{"formula": "Zn4TiGe2SiN8", "sg": "P21", "xc": "a hybrid's calculation of manganese's light (HSE06 ΔSCF on r²SCAN+U's structure, scaled to measurement)", "Mn²⁺ emission energy [eV]": 2.03}
{"formula": "Mg4(SO4)3(SeO4)", "sg": "P-4m2", "xc": "a hybrid's calculation of manganese's light (HSE06 ΔSCF on r²SCAN+U's structure, scaled to measurement)", "Mn²⁺ emission energy [eV]": 2.57}
{"formula": "Ba2MgF6", "sg": "I4/mmm, No. 139", "xc": "a hybrid's calculation of manganese's light (HSE06 ΔSCF on r²SCAN+U's structure, scaled to measurement)", "Mn²⁺ emission energy [eV]": 1.98}
{"formula": "MgZnGaS3Cl", "sg": "P2/c, No. 13", "xc": "a hybrid's calculation of manganese's light (HSE06 ΔSCF on r²SCAN+U's structure, scaled to measurement)", "Mn²⁺ emission energy [eV]": 1.66}
{"formula": "Ca2LaYGa2O8", "sg": "P2_1/m, No. 11", "xc": "a hybrid's calculation of manganese's light (HSE06 ΔSCF on r²SCAN+U's structure, scaled to measurement)", "Mn²⁺ emission energy [eV]": 1.89}
{"formula": "Mg2HfO4", "sg": "P4_122, No. 91", "xc": "a hybrid's calculation of manganese's light (HSE06 ΔSCF on r²SCAN+U's structure, scaled to measurement)", "Mn²⁺ emission energy [eV]": 2.42}
{"formula": "hexagonal ZnTiO3", "xc": "a hybrid's calculation of manganese's light (HSE06 ΔSCF on r²SCAN+U's structure, scaled to measurement)", "Mn²⁺ emission energy [eV]": 1.78}
{"formula": "CaSiF6", "sg": "P-31c", "xc": "a hybrid's calculation of manganese's light (HSE06 ΔSCF on r²SCAN+U's structure, scaled to measurement)", "Mn²⁺ emission energy [eV]": 2.48}
{"formula": "Ca2Mg2ZrSi3O12", "sg": "I41/acd", "case": "ion: Mn2+, site: Mg", "xc": "a hybrid's calculation of manganese's light (HSE06 ΔSCF on r²SCAN+U's structure, scaled to measurement)", "Mn²⁺ emission energy [eV]": 1.64}
{"formula": "SrCdB8O14", "sg": "Pmn21", "case": "ion: Mn2+, site: Cd", "xc": "a hybrid's calculation of manganese's light (HSE06 ΔSCF on r²SCAN+U's structure, scaled to measurement)", "Mn²⁺ emission energy [eV]": 2.4}